Simulation summary

Compound	Space group	Case	experimental value	Functional	Remark	Result
Ti2WAl	P4/mmm	(110) surface, 4.6 Å film	-	rMS-RPBEl	-	work function 4.28 eV
C7Cr3Ta4	R3, no. 146	-	-	HSE06	-	C13 168.8 GPa; C33 540.6 GPa; C44 237.7 GPa; highest spin moment of any atom 2.564 μ_B; Voigt-Reuss-Hill Poisson ratio ν_VRH 0.206
Ge4Hf2Ni4Ti	Immm, no. 71	neutral Ti antisite on the Ni site (Ti_Ni), supercell of 33 atoms	-	HSE06	-	N(E) within ~0.4 eV of E_F 0.356 states/eV per atom
As8Ga9N	P31m, no. 157	-	-	r2SCAN	-	unit-cell edge length a 6.782 Å; unit-cell parameter c 9.583 Å
Ti2Si2MoC5	P3m1	Hf substituting for Ti (site 1 of 2), 1 in 8	-	WC	-	N(E) within ~0.4 eV of E_F 0.314 states/eV per atom
(100) Co5Rh4 surface	I4/mmm, no. 139	slab thickness = 7.7 Å	-	PBEsol	-	surface energy 2.68 J/m²
(001) AsPd2Se surface	P21/c, no. 14	slab thickness = 11.4 Å	-	HSE06	doubtful: it includes the strain energy of another functional's geometry	surface energy 0.69 J/m²
AsLaPt	P-6m2, no. 187	Hf substituting for La (Hf_La), 1/12 substitution	-	HSE06	-	N(E) within ~0.4 eV of E_F 0.277 states/eV per atom
CsNiI3	P63/mmc	-	optical gap = 1.47 eV (powder, diffuse reflectance)	HSE06	not the ground state	calculated E_g 2.46 eV
I4Li2Sn	P-1, no. 2	Bi substituting for Sn (Bi_Sn), 1/5 substitution	-	rev-vdW-DF2	-	total spin magnetic moment of the cell 1 μ_B; highest spin moment of any atom 0.517 μ_B
CuLi5S8Sb2	P1, no. 1	-	-	PET-OMAD-S (machine-learned potential)	-	volume per atom 21.0 Å^3/atom
nickel tungsten oxide	P2/c, no. 13	-	a = 4.6, b = 5.666, c = 4.912 Å (powder X-ray diffraction, on the paper's own axes)	PBEsol	not the ground state	unit-cell edge length a 4.530 Å; unit cell dimension b 5.624 Å; unit-cell parameter c 4.893 Å; crystallographic density D_x 8.166 g/cm³; average nearest-neighbor distance 1.878 Å; conventional-cell β 90.13 deg
SrHN	I4mm	-	-	r2SCAN	-	volume per atom 14.3 Å^3/atom
Au2CaIn2	P-1, no. 2	Cd substituting for In (Cd_In) (5-fold site), 1/12 substitution	-	r2SCAN	-	substitutional energy 0.19 eV
Co5Cu2Ni	Pmm2, no. 25	neutral Co antisite on the Cu site (Co_Cu) (next to 10 Co and 2 Cu), supercell of 32 atoms	-	r2SCAN+rVV10	-	N(E) within ~0.4 eV of E_F 0.841 states/eV per atom; spin polarization near the Fermi level -66.38 %; total spin magnetic moment of the cell 41.37 μ_B; highest spin moment of any atom 1.952 μ_B
(111) Ir3U surface	Pm-3m, no. 221	slab thickness = 11.6 Å	-	MVS	-	N(E) within ~0.2 eV of E_F 1.098 states/eV per atom
(11-20) Ag3InMg2 surface	P-3m1, no. 164	slab thickness = 4.7 Å	-	HSE06	-	calculated E_g 0.00 eV
(101) La2MgP2 surface	P4/mbm, no. 127	slab thickness = 10.6 Å	-	r2SCAN	-	electron affinity χ 2.97 eV
C3Nb3Ta2V	P3m1, no. 156	neutral vanadium-site vacancy (v_V), supercell of 36 atoms	-	r2SCAN	-	mean outward relaxation of the nearest neighbours around the defect 0.088 Å; max. displacement of host atoms 0.117 Å
(001) Au2BiInSn surface	C2/m, no. 12	slab thickness = 8.1 Å	-	HSE06	-	N(E) within ~0.2 eV of E_F 0.287 states/eV per atom
TiClI2	Cmcm	neutral I vacancy, 32-atom cell, from the pure elements	-	rVV10	doubtful	formation energy 2.35 eV
(10-10) InPt4Sc3 surface	R-3m, no. 166	slab thickness = 5.3 Å	-	PBEsol	-	calculated E_g 0.00 eV
BaMg2Au	Cmcm	(001) surface, 12.6 Å film	-	HSE06	-	calculated E_g 0.00 eV
AsIn5NP3	R3m, no. 160	-	-	PET-OMat-S (machine-learned potential)	-	heat of formation -0.07 eV/atom
AgCd2GaS4	Pmn21, no. 31	C substituting for S (C_S) (site 1 of 3), 1/16 substitution	-	r2SCAN	-	unit-cell edge length a 8.071 Å; unit cell dimension b 6.935 Å; unit-cell parameter c 6.547 Å; average of the 4 shortest interatomic distances from the doping site 2.190 Å; relative change in volume per atom -2.418 %
(010) Mg2N3Ta surface	C2/m, no. 12	slab thickness = 4.6 Å	-	optPBE-vdW	-	work function 4.85 eV
LaMgNaO6W	C2/m, no. 12	Pb substituting for Na (Pb_Na), 1/4 substitution	-	PBEsol	doubtful: the moment doesn't fit the electron count, so bands are partly filled on this k-mesh	calculated largest energy gap near the Fermi level 3.063 eV; calculated energy gap between occupied and unoccupied states 0.000 eV
ZnAl5	P2/m	-	-	MS0	-	N(E) within ~0.4 eV of E_F 0.350 states/eV per atom
(001) HfTa5W6 surface	Immm, no. 71	slab thickness = 6.8 Å	-	r2SCAN+SOC	-	work function 4.93 eV
wurtzite zinc monoselenide	P63mc, no. 186	Cr substituting for Zn (Cr_Zn), 1/18 substitution	undoped ZnSe (wurtzite, P63mc): band gap = 2.83 eV	DD-r2SCANH	doubtful	calculated largest energy gap near the Fermi level 1.812 eV; calculated energy gap between occupied and unoccupied states 1.812 eV
F2H2OV2	C2/c, no. 15	-	-	HISS	-	volume per atom 10.9 Å^3/atom
O2SrTl2	R-3m, no. 166	-	-	r2SCAN+D3(BJ)	-	heat of formation -1.66 eV/atom